DFT results

Calculations on FeGa3O6 in P-6m2 with PBE0 yield a volume of 10.3 Å3/atom. Calculations on BiFeO3 in R-3 with hybrid DFT (HSE06) yield a volume of 16.6 Å3/atom. Experiment gives BiFeO3 (R3c) a volume of 12.48 Å³/atom (diffraction). With DFT (r2SCAN), we obtain for La2WN4 in Aea2 (no spin) a volume of 14.6 Å3/atom. Calculations on Zr3OsB4 in Pmmm with DFT (r2SCAN) yield a volume of 12.1 Å3/atom. Calculations on Nb12CrGa5C6 in P-62m with DFT (r2SCAN) yield a volume of 14.5 Å3/atom. With r2SCAN+U, we obtain for NaY3FeOs3O14 in R-3m a volume of 12.0 Å3/atom. With DFT (r2SCAN), we obtain for SrLa2ZnO5 in I4/mcm a volume of 14.8 Å3/atom. With DFT (r2SCAN), we obtain for Al2WO6 in P4_2/mnm a volume of 9.6 Å3/atom. With DFT (r2SCAN), we obtain for CoFeO3 in R-3 a volume of 9.3 Å3/atom. Calculations on Cu3AlAs2 in C2/m with r2SCAN+rVV10 yield a volume of 16.9 Å3/atom. With r2SCAN+rVV10, we obtain for ordered Sn0.5Si0.5O2 in Pnma a volume of 11.8 Å3/atom. Calculations on Sr3N2 in Ia-3 (spin-restricted) with DFT (r2SCAN) yield a volume of 23.0 Å3/atom.